Calculated properties

OFR2 run on ordered GeS1.5Se0.5 (Pm), on the lattice of Hf2S3Se finished: computed band gap = 0.39 eV
LAK run on SrBi2O6 (P-31m) finished: volume = 16.4 Å³/atom; vs observed: volume 15.77 Å³/atom (diffraction)
HSE06 run on CrSbF6 (R-3) (remark: doubtful: it relaxed to a cell whose proportions differ from the given one's by over 8%) finished: volume = 16.4 Å³/atom
LDA run on NaSr2LaTe4 (P2/m) finished: formation energy = -1.55 eV/atom